DFT results

When KHSe in I4mm, No. 107 is calculated with r²SCAN+rVV10, the volume is 27 A^3/atom.

We ran rigid-ion Morse (force field) on monoclinic scandium sesquioxide (+1.5% uniaxial strain along [001]) and found that its volume is 12 A^3/atom. Experimentally, unstrained Sc2O3 (Ia-3) has a volume of 11.96 Å³/atom (diffraction).

When α-PbO2-type germanium(IV) oxide (+1.5% biaxial strain in the (001) plane) is calculated with DFT (PBEsol) (remark: without LO-TO splitting), the highest phonon wavenumber at q = 0 (without LO–TO splitting) is 756 cm⁻¹. Measurements on unstrained GeO2 (rutile, P42/mnm) find a highest zone-centre phonon of 870 cm⁻¹ (B2g Raman).

When Hf$_2$BiN in P6$_3$/mmc, No. 194 is calculated with DFT-LDA, the electronic density of states near the Fermi level (within about 0.2 eV) is 0.426 states/eV per atom.

We ran r2SCAN meta-GGA on W$_3$VC$_2$N$_2$ in R-3m, No. 166 and found that its volume is 10 A^3/atom.

When Ga3Al2Bi2Sb3 in C2 is calculated with r²SCAN+D4, the formation energy is -0.1 eV/atom.

We ran HSE06 hybrid DFT on Cd8S3Se5 in R3m and found that its calculated direct gap E$_g$,dir is 1.538 eV.

We ran DFT (PBEsol) on CsNa$_2$SbS$_4$ in I-42m, No. 121 (remark: doubtful) and found that its conduction-band effective mass is 0.94 m_e.

When Cs$_4$SeS$_5$ in Cm, No. 8 is calculated with DFT (PBEsol), the conduction-band effective mass is 0.62 m_e.

When CoNi3Si8 in Pm-3m (-2.25% uniaxial strain along [110]) is calculated with GFN1-xTB (tight binding), the E(ε) − E(0) is 1.488 meV/atom and the applied uniaxial stress (σ > 0 for tension) is -1.482 GPa.

When Pb3Ge2S2Se3 in R3m is calculated with r2SCAN meta-GGA, the formation energy is -0.4 eV/atom.

When Rb$_2$BrI in R-3m, No. 166 is calculated with HSE06 hybrid DFT, the calculated direct gap E$_g$,dir is 4.761 eV.

When VRh in Cmmm (+4.5% biaxial strain in the (100) plane, other dimensions held) is calculated with HISS, the calculated E$_g$ is 0.0 eV.

We ran r2SCAN meta-GGA on MgSc$_2$GeO$_6$ in R3, No. 146 and found that its calculated E$_g$ is 5.1 eV.

When CoAuIn3 in P3m1 (at 9 GPa) is calculated with HSE06 hybrid DFT, the electronic density of states near the Fermi level (within about 0.2 eV) is 0.241 states/eV per atom.

We ran HSE06 hybrid DFT on CsSnBr$_3$ (caesium tin bromide) in I4/mcm, No. 140 and found that its a-axis length is 8.207 Å, its lattice constant c is 11.81 Å, its mass density is 4.103 g/cc and its average nearest-neighbor distance is 3.118 Å.

When TaMoPt$_6$ in P-6m2, No. 187 is calculated with HSE06 hybrid DFT (remark: doubtful: it includes the strain energy of another functional's geometry), the formation energy is -0.6 eV/atom.

We ran DFT-LDA on Rb2TlCO3F in P21/m and found that its conduction-band effective mass is 0.78 m_e.

When Ca$_2$CdIn in P4/mmm, No. 123 is calculated with PET-OMat-S (machine-learned potential), the formation energy is -0.4 eV/atom.

We ran optB88-vdW on Nb$_3$Co$_2$Cu in P-3m1, No. 164 and found that its volume is 15 A^3/atom.

When TiMoRuPt in Ama2 is calculated with DFT (PBEsol), the electronic density of states near the Fermi level (within about 0.2 eV) is 0.976 states/eV per atom.

We ran DFT (PBEsol) on Pd$_3$In in Pm-3m, No. 221 (+0.8% uniaxial strain along [110]) and found that its lowest ω$_{opt}$(Γ) (< 0 if imaginary) is 121.8 cm⁻¹.

When TiNH in F-43m, No. 216 (on the lattice of ZrNH) is calculated with HSE06 hybrid DFT, the calculated E$_g$ is 1.3 eV.

When Zn3Cd in R-3m is calculated with PET-OMat-S (machine-learned potential), the volume is 17 A^3/atom.